DFT results

* KYbS2 (P63/mmc): DD-PBE0 (remark: 4f levels left out) calculated bandgap 3.75 eV
* TaPtSe3Te (Cm): MS-B86bl calculated bandgap 0.00 eV
* rutile SnO2 (P42/mnm): CHGNet 0.3.0 (machine-learned potential) atomic volume 12.6 Å³/atom [experiment: volume 11.92 Å³/atom (diffraction)]
* rock-salt HgO, at 8 GPa: PBEsol average DOS within approximately ±0.2 eV of the Fermi level 0.368 states/eV per atom, mean Fermi velocity ⟨v_F⟩ 3.364 10⁵ m/s
* Ca3Au2Zn2Sb4 (P-3m1), +1.2% biaxial strain in the (0001) plane: r2SCAN relative change in the (0001) interplanar spacing -0.836 %
* ilmenite-type ZnSiO3 (R-3), +2% biaxial strain in the (10-10) plane, other dimensions held: HSE06+BSE real part of the complex refractive index at 589 nm with excitonic effects 1.954 [experiment: unstrained ZnSiO3 (amorphous): refractive index 1.65 (at 589 nm)]
* Ni3Fe2Co (Cm): MEAM (force field) atomic volume 11.4 Å³/atom
* Zn4Pd6SnPb (C2/m), on the lattice of Mg4Pd6SnPb: r2SCAN average DOS within approximately ±0.4 eV of the Fermi level 0.389 states/eV per atom